DFT results

Ba2In2O5 (barium indate) (P4/mmm) by DFT-PBEsol (remark: doubtful) => static permittivity 63.5
tetragonal strontium hafnate, (001) in-plane biaxial strain of +1% by DFT-PBEsol => static permittivity 55.2; vs measured: unstrained SrHfO3 (orthorhombic perovskite, Pnma): static permittivity = 26.2 (300 K, parallel-plate capacitance)